DFT results

According to DFT (PBEsol), Ga3Al3As3Sb2P in P31m has a bulk modulus of 67 GPa.
According to DFT (PBE), fcc aluminum has a bulk modulus of 78 GPa. When Al (Fm-3m) is measured, the bulk modulus is 70 GPa.
According to MACE-MPA-0 (machine-learned potential), Ta2As3P in C2/m has a bulk modulus of 145 GPa.
According to SevenNet-l3i5 (machine-learned potential), Cu2Hf3Zr in Cm (remark: doubtful: it relaxed to a cell whose proportions differ from the given one's by over 8%) has a bulk modulus of 98 GPa.
At the PET-MAD-S 1.6+D3(BJ) (machine-learned potential) level, Bi3SbSe3Te3 in Cm shows a bulk modulus of 32 GPa.
According to DFT (PBE), CsRbHfF6 in P3m1 has a bulk modulus of 20 GPa.
According to DFT (PBEsol), WGeSi in I4mm has a bulk modulus of 211 GPa.
According to PET-OMat-S (machine-learned potential), Y2Sc2InN5 in C2/m has a bulk modulus of 165 GPa.
At the PET-MAD-S 1.6 (machine-learned potential) level, Hf2SiSn in P2_1/m shows a bulk modulus of 115 GPa.
At the SevenNet-0 (machine-learned potential) level, Fe2Co3Ni3 in P4mm shows a bulk modulus of 153 GPa.
At the PBE+D3(BJ) level, ZrSnS2Se2 in Pm shows a bulk modulus of 33 GPa.
According to PET-OMat-S+D3(BJ) (machine-learned potential), Ga4TeSe3 in P3m1 has a bulk modulus of 30 GPa.
At the MACE-MPA-0 (machine-learned potential) level, Al4AsP3O16 in I-4 shows a bulk modulus of 23 GPa.
According to PET-OMat-S (machine-learned potential), In5Ga3Al2As10 in Pm has a bulk modulus of 55 GPa.
At the MACE-MPA-0 (machine-learned potential) level, TaNbAsP in Imm2 shows a bulk modulus of 201 GPa.
According to MACE-MPA-0 (machine-learned potential), Na2Li2Ta3NbO12 in R3 has a bulk modulus of 101 GPa.
According to PET-OMat-S (machine-learned potential), In2GaAlP4 in Pmm2 has a bulk modulus of 69 GPa.
At the SevenNet-l3i5 (machine-learned potential) level, HfTaSi in Ima2 shows a bulk modulus of 166 GPa.
At the PET-OMAD-S (machine-learned potential) level, Mg2Hg2SeTe3 in Pm shows a bulk modulus of 38 GPa.
According to MACE-MPA-0+D3(BJ) (machine-learned potential), Mg6SiGe2 in Immm has a bulk modulus of 58 GPa.
According to PET-OMAD-S+D3(BJ) (machine-learned potential), BiSbSe3 in R3m has a bulk modulus of 49 GPa.
According to MACE-MPA-0 (machine-learned potential), Li2TaNbN4 in C2/m has a bulk modulus of 136 GPa.
At the PET-OMAD-S (machine-learned potential) level, In5P3Sb2 in I-4m2 shows a bulk modulus of 54 GPa.
At the SevenNet-0 (machine-learned potential) level, Ag2SnTe3 in Imm2 shows a bulk modulus of 31 GPa.
According to MACE-MPA-0 (machine-learned potential), La8O4SeS7 in P1 has a bulk modulus of 72 GPa.
At the DFT (PBEsol) level, Sn2GeSi in P3m1 shows a bulk modulus of 52 GPa.
At the MACE-MPA-0 (machine-learned potential) level, Ba2SrSi6 in C2/m shows a bulk modulus of 55 GPa.
According to DFT (PBEsol), Al5GaN6 in P31m has a bulk modulus of 200 GPa.
According to PET-OMat-S (machine-learned potential), TiCo in P4/mmm has a bulk modulus of 147 GPa. In experiments on TiCo (Pm-3m), the bulk modulus is 154 GPa.
At the r2SCAN+D3(BJ)-ATM level, MgCdSSe in P3m1 shows a bulk modulus of 56 GPa.
At the SevenNet-0 (machine-learned potential) level, K2O in P-3 shows a bulk modulus of 15 GPa.
At the PET-OMat-S (machine-learned potential) level, FeNi3B4 in Pm shows a bulk modulus of 263 GPa.